We ran r2SCAN meta-GGA on GaAlSe2 [Pnma] and found that its formation enthalpy is -0.71 eV per atom.
We ran PET-MAD-S 1.6 (machine-learned potential) on Ca2N2F [C2/c, No. 15] and found that its formation enthalpy is -1.76 eV per atom.
We ran DFT-LDA on Zr4RuAlN2 [P-6m2, No. 187] (remark: doubtful: it includes the strain energy of another functional's geometry) and found that its formation enthalpy is -1.22 eV per atom.
When Ca2YGa3 [P4/mmm] is calculated with r2SCAN meta-GGA, the formation enthalpy is -0.55 eV per atom.
We ran PET-OMat-S (machine-learned potential) on As3Se2 [R-3m, No. 166] and found that its formation enthalpy is -0.03 eV per atom.
We ran GAM on Cd4SSe2Te [I-4, No. 82] (remark: doubtful: it includes the strain energy of another functional's geometry) and found that its formation enthalpy is -0.44 eV per atom.
We ran BEEF-vdW on Ca2ScWO6 [C2/m] and found that its formation enthalpy is -2.93 eV per atom.
We ran PET-OMat-S+D3(BJ) (machine-learned potential) on BeCu2Br2Cl2 [Fmm2, No. 42] and found that its formation enthalpy is -0.86 eV per atom.
We ran r2SCAN meta-GGA on IrRu2 [Immm, No. 71] and found that its formation enthalpy is 0.01 eV per atom.
We ran BEEF-vdW on cubic CsCdCl3 [Pm-3m] and found that its formation enthalpy is -1.64 eV per atom. Experimentally, CsCdCl3 (6-layer polytype, P63/mmc) has a formation enthalpy of -873 kJ/mol (powder, 298.1 K, solution calorimetry).
When Ti2Pt2S7Te [Cm] is calculated with r2SCAN+D3(BJ), the formation enthalpy is -0.95 eV per atom.
We ran HSE06 hybrid DFT on NbVC [P4/nmm, No. 129] (remark: doubtful: it includes the strain energy of another functional's geometry) and found that its formation enthalpy is -0.62 eV per atom.